First-principles data

TiPtGe (space group P-6m2, no. 187) | PET-OMat-S (machine-learned potential) | volume: 15.6 Å^3/atom
cubic spinel Zn2GeO4 (space group Fd-3m, no. 227) | HSE06 | volume: 10.4 Å^3/atom [measured: Zn2GeO4 (R-3): volume = 13.41 Å³/atom (diffraction)]